DFT results

Q: What does hybrid DFT (HSE06) give for a neutral silicon monovacancy in SrCaSiO4 (calcium strontium orthosilicate) (No. 11) (supercell size: 28 atoms)?
A: The calculated widest gap in the density of states around EF is 4.744 eV and the calculated energy gap between occupied and unoccupied states is 4.744 eV.

Task: estimate the DFT (r2SCAN) result for cobalt-site manganese in Co1 Ir7 (No. 225) (1/4 substitution).
Answer: electronic DOS in a window of about ±0.4 eV centered on the Fermi energy 0.895 states/eV per atom, degree of spin polarisation around EF 6.11 % and largest local spin magnetic moment μ_spin 3.808 μ_B

Q: What does HISS give for Cu1 Ga3 La2 Pd4 (No. 115)?
A: The electronic DOS in a window of about ±0.4 eV centered on the Fermi energy is 0.508 states/eV per atom.

Task: estimate the HISS result for the (010) face of ordered PbSe0.5Te0.5 (No. 12) (17.8-Å-thick slab).
Answer: calculated minimum direct band gap 1.368 eV
In experiments on bulk PbSe0.5Te0.5 (alloy, Fm-3m), the band gap is 0.3 eV (300 K, optical gap).

Q: What does r2SCAN+SOC give for oxygen-site fluorine (3-fold site) in Cu2 O3 Sr1 (No. 65) (F doping level: 5.56%)?
A: The electronic DOS in a window of about ±0.4 eV centered on the Fermi energy is 0.307 states/eV per atom.

Task: estimate the hybrid DFT (HSE06) result for the (100) face of ordered Sc0.25In0.5Al0.25N (No. 82) (9.6-Å-thick slab).
Answer: calculated band-gap energy 0.82 eV

Q: What does MVS give for yttrium-site calcium in Al1 O2 S1 Y1 (No. 99) (Ca doping level: 25%)?
A: The calculated widest gap in the density of states around EF is 4.402 eV and the calculated energy gap between occupied and unoccupied states is 0.000 eV.

Q: What does DFT (PBEsol) give for Ca1 Se3 Sr2 (No. 63)?
A: The volume per atom is 28.5 A^3/atom.

Task: estimate the HSEsol result for Ge1 Sc2 Te4 (No. 119).
Answer: calculated minimum direct band gap 0.829 eV

Task: estimate the PET-OMat-S (machine-learned potential) result for phosphorus-site arsenic (site 1 of 2) in Ba3 In2 P4 (No. 15) (1/16 substitution).
Answer: ΔE_sub -0.13 eV

Q: What does DFT (r2SCAN) give for sulfur-site phosphorus (site 2 of 2) in ordered AgInS1.5Te0.5 (No. 5) (1/12 substitution)?
A: The ΔE_sub is 1.63 eV.

Task: estimate the hybrid DFT (HSE06) result for selenium-site tellurium (next to 4 Mg) in Mg4 Pb1 Se5 (No. 44) (Te doping level: 10%).
Answer: lattice parameter a 4.303 Å, cell length b 22.20 Å, lattice constant c 6.149 Å, mean dopant-site bond length (CN = 4) 2.770 Å and relative change in volume per atom 2.631 %